Calculated properties

Q: What does r²SCAN give for orthorhombic NbRu₆Sc₅ in Immm?
A: The energy of formation is -0.6 eV per atom.

Q: What does r²SCAN give for orthorhombic F₄Pt in P2₁2₁2₁?
A: The volume is 13 Å³ per atom.
As measured, F4Pt (Fdd2) has a volume of 12.71 Å³/atom (293 K, diffraction).

Task: estimate the r²SCAN result for Ta2Nb2In in C2/m.
Answer: interband ε2 (3 eV) 18 and interband ε2 (5 eV) 14

Q: What does r2SCAN+rVV10 give for Tl2AgVS4 in C2/c?
A: The energy above hull is 0.0 meV/atom, the cohesive energy is 3.79 eV/atom, the density is 5.74 g/cm³ and the formation energy with spin-orbit coupling is -0.615 eV/atom.